Computed values

DFT-r2SCAN gives BaMgInGa2 [F222] a volume per atom of 25.4 Å³/atom.

BEEF-vdW predicts that GaAlSe₃ [Cmc2₁, orthorhombic] (uniaxial strain ∥ [001]: -1%) has a volume per atom of 25.8 Å³/atom.

DFT-r2SCAN predicts that Ga₂Al₄N₃P₃ [Cm, monoclinic] ((100) biaxial strain, ε = +2%) has a volume per atom of 15.5 Å³/atom.

DFT-PBEsol predicts that RbCuC2 [P4/mmm] has a volume per atom of 24.4 Å³/atom. When it is measured, the volume is 24.47 Å³/atom (diffraction).

EAM (force field) gives FePd₃Ni₄ [Immm, orthorhombic] a volume per atom of 12.7 Å³/atom.

DFT-r2SCAN predicts that Pb₅Sn₂Se₂Te₅ [R3m, rhombohedral] (P = 2 GPa) has a volume per atom of 31.3 Å³/atom.

revTPSS gives Y2ScInN [P4/mmm] a volume per atom of 20.6 Å³/atom.

MACE-MPA-0 (machine-learned potential) predicts that Ta2RuPt [Cmmm] (-0.8% uniaxial strain along [001]) (remark: doubtful) has a volume per atom of 16.2 Å³/atom.

DFT-PBEsol gives BaTiAs₂O₈ [P3̄, trigonal] ((0001) biaxial strain, ε = +1.5%) a volume per atom of 14.6 Å³/atom.

DFT-r2SCAN predicts that Rb2CuBrCl2I [Amm2] (remark: not the ground state) has a volume per atom of 36.1 Å³/atom.

DFT-PBEsol predicts that Ag₄Zn₂TiGeTe₈ [C2, monoclinic] has a volume per atom of 29.5 Å³/atom.

DFT-HSE06 gives Hf₃Rh [Cmcm, orthorhombic] a volume per atom of 20.0 Å³/atom.

GFN1-xTB (tight binding) gives Ga₄NP₂As [Pmm2, orthorhombic] a volume per atom of 20.2 Å³/atom.

DFT-PBEsol gives In₃Al₃As₄P₂ [Cm, monoclinic] (P = 1.5 GPa) a volume per atom of 23.9 Å³/atom.

DFT-PBEsol predicts that YLuN₂ [P3̄m1, trigonal] ((0001) biaxial strain, ε = -1.2%) has a volume per atom of 13.4 Å³/atom.

SevenNet-l3i5 (machine-learned potential) gives Ce2O2S [P-3m1] (+2% biaxial strain in the (0001) plane) a volume per atom of 18.8 Å³/atom.

DFT-PBEsol gives Hf3ZrSi2Te2 [P3m1] a volume per atom of 21.0 Å³/atom.

BEEF-vdW predicts that Cs₃Rb₂CuBiSb [R3m, rhombohedral] (P = 4 GPa) has a volume per atom of 37.5 Å³/atom.

DFT-r2SCAN predicts that Ga5InP4Sb2 [P3m1] has a volume per atom of 23.9 Å³/atom.

SevenNet-l3i5 (machine-learned potential) gives tetragonal YNbO₄ [I4₁/a, tetragonal] (P = 4 GPa) a volume per atom of 12.5 Å³/atom. Experiment gives YNbO4 (C2/c) at ambient pressure a volume of 12.22 Å³/atom (diffraction).

DFT-r2SCAN predicts that SrCuMnGe₂ [I4̄m2, tetragonal] (uniaxial strain ∥ [001]: +1%) has a volume per atom of 19.5 Å³/atom.

DFT (LDA) gives L12 Fe3Ga [Pm-3m] a volume per atom of 11.2 Å³/atom. Experimentally, Fe3Ga (Pm-3m) has a volume of 12.67 Å³/atom (diffraction).

r²SCAN+D3(BJ) predicts that V₂Se₃SH₂ [Pm, monoclinic] has a volume per atom of 14.5 Å³/atom.

DFT-PBEsol gives Fe2PdPtTe8 [C2/m] (+2% biaxial strain in the (001) plane) a volume per atom of 23.8 Å³/atom.